r²SCAN gives orthorhombic CsAuCdSe2 (space group Cmme, No. 67) an ε(0) of 10.2.
GGA-PBEsol predicts that orthorhombic ScSbO4 (space group Cmmm, No. 65) has an ε(0) of 14.5.
GAM predicts that tetragonal LiSrP (space group P4/nmm, No. 129) (remark: doubtful) has an ε(0) of 21.2.
GGA-PBEsol gives Fr2AgGaF6 (space group Fm-3m) an ε(0) of 9.6.
r²SCAN gives NbVO5 (space group Ama2) (+2.4% biaxial strain in the (001) plane) an ε(0) of 11.9.
GGA-PBEsol gives tetragonal Na2CdSiSe4 (space group I-42m, No. 121) an ε(0) of 14.5.
When BiSbO4 (C2/c) is measured, the static permittivity is 20.1 (powder, dielectric measurement at 1 MHz). GGA-PBEsol predicts that tetragonal BiSbO4 (space group I4_1/a, No. 88) (remark: doubtful: two programs disagree under PBEsol) has an ε(0) of 34.8.
GGA-PBEsol gives cubic LiLuC (space group F-43m, No. 216) (remark: doubtful) an ε(0) of 18.1.
r2SCAN+D3(BJ)-ATM predicts that tetragonal Rb2NaZrOF5 (space group I4mm, No. 107) has an ε(0) of 7.7.
r²SCAN gives Y2SnSe4 (space group C2/m) an ε(0) of 40.7.
GGA-PBEsol predicts that monoclinic Li2LaYSe4 (space group P2/m, No. 10) has an ε(0) of 20.3.
r²SCAN predicts that tetragonal Na2CsNbO4 (space group I-42m, No. 121) (biaxial ε_∥ = -3%, (001) plane) has an ε(0) of 6.0.
r2SCAN+D3(BJ) gives monoclinic CaSnSi2O7 (space group C2, No. 5) an ε(0) of 9.2.
r²SCAN predicts that CdZn2SSe2 (space group Cm) (+3% uniaxial strain along [100]) has an ε(0) of 9.8.
GGA-PBEsol predicts that monoclinic K4Pd2Te3Se (space group Cm, No. 8) (remark: doubtful) has an ε(0) of 12.2.
r2SCAN+D3(BJ) predicts that rhombohedral LuOH (space group R-3m, No. 166) has an ε(0) of 14.1.